Simulation summary

Q: What does PBE give for MnFe$_{2}$CoNi$_{2}$ (P2/m, no. 10)?
A: The spin polarization near the Fermi level is -44.06 % and the largest on-site spin moment is 3.206 μ_B.

Q: What does PBE give for MgCu$_{2}$O$_{3}$ (Imm2, no. 44) (remark: doubtful)?
A: The spin polarization near the Fermi level is -42.04 %.

Q: What does PBEsol give for Fe2W (P63/mmc) (remark: doubtful: the average over energy may be far from the value at the Fermi level itself, and can even change the other way)?
A: The spin polarization near the Fermi level is 6.25 %.

Q: What does r2SCAN+rVV10 give for brucite-type H$_{2}$CoO$_{2}$ (-1.5% (0001) biaxial strain)?
A: The spin polarization near the Fermi level is -100 %, the largest on-site spin moment is 2.703 μ_B, the energy difference ΔE with respect to the unstrained lattice is 1.701 meV per atom and the mean in-plane stress σ$_{∥}$ (positive = tensile) is -2.606 GPa.

Task: estimate the PBEsol result for MnGe (P213).
Answer: spin polarization near the Fermi level 3.81 % and largest on-site spin moment 1.992 μ_B
When MnGe (P213) is measured, the ordered moment is 1.83 μB (B20 cubic, for Mn, 10 K, neutron powder diffraction).

Q: What does PBEsol give for Fe$_{3}$Co$_{2}$Mn (P4/mmm, no. 123) (remark: doubtful)?
A: The spin polarization near the Fermi level is 13.10 %.

Q: What does PBEsol give for Ce$_{2}$BiO$_{2}$ (I4/mmm, no. 139) (+3% (100) biaxial strain)?
A: The spin polarization near the Fermi level is 90.24 %, the largest on-site spin moment is 0.623 μ_B, the energy difference ΔE with respect to the unstrained lattice is 11.56 meV per atom and the mean in-plane stress σ$_{∥}$ (positive = tensile) is 3.137 GPa.

Q: What does PBE give for Ag3CuCo2Sn2 (Amm2)?
A: The spin polarization near the Fermi level is -47.22 % and the largest on-site spin moment is 1.270 μ_B.

Task: estimate the r²SCAN result for HfVN2 (P4/mmm) (remark: doubtful).
Answer: spin polarization near the Fermi level 40.86 % and largest on-site spin moment 1.797 μ_B

Task: estimate the PBE result for NbMoO$_{5}$ (Amm2, no. 38) (fixed VMoO$_{5}$ cell).
Answer: spin polarization near the Fermi level 21.60 % and largest on-site spin moment 0.265 μ_B

Q: What does LDA give for Bi$_{2}$MnAlO$_{6}$ (P4/mmm, no. 123)?
A: The spin polarization near the Fermi level is -59.05 %.

Q: What does PBE give for BaYAgCuO$_{5}$ (P4mm, no. 99) (+0.5% (001) biaxial strain)?
A: The spin polarization near the Fermi level is -6.89 %, the largest on-site spin moment is 0.168 μ_B, the energy difference ΔE with respect to the unstrained lattice is 0.443 meV per atom and the mean in-plane stress σ$_{∥}$ (positive = tensile) is 1.296 GPa.